DFT results

Fe4GaAl3 (Cmmm) by r²SCAN -> atomic volume 13 Å3/atom
CdBaO2 (Pnma) by r²SCAN -> atomic volume 17 Å3/atom; vs experiment: volume 16.86 Å³/atom (diffraction)
Au3BaCs (Pmmn) by r²SCAN -> atomic volume 30 Å3/atom
c-boron nitride by HSE -> atomic volume 6 Å3/atom; vs experiment: volume 5.91 Å³/atom (diffraction)
Th2CsP3 (P-3m1) by HSE -> atomic volume 31 Å3/atom
V4Ba12O19 (C2/m) by r²SCAN -> atomic volume 18 Å3/atom
SrPbTi2O6 (I4mm) by r²SCAN -> atomic volume 12 Å3/atom
magnesia (P63/mmc) by r²SCAN -> atomic volume 9 Å3/atom; vs experiment: MgO (Fm-3m): volume 9.35 Å³/atom (300 K, diffraction)
α-nickel molybdate (C2/m) by r²SCAN+rVV10 -> atomic volume 12 Å3/atom
Co11Fe7 (Cmmm) by r²SCAN -> atomic volume 11 Å3/atom
Ga3CuO5 (C2/m) by r²SCAN+U+rVV10 -> atomic volume 11 Å3/atom
Nb6Li5KO12 (P63/mmc) by r²SCAN -> atomic volume 10 Å3/atom
Cd3As2S8 (P-4n2) by HSE06+D3 -> atomic volume 25 Å3/atom
Tc3P (C2/m) by r²SCAN -> atomic volume 13 Å3/atom
Al2Ru3Hf (P-3m1) by r²SCAN -> atomic volume 15 Å3/atom
CuGe16F31 (P1) by r²SCAN+D4 -> atomic volume 16 Å3/atom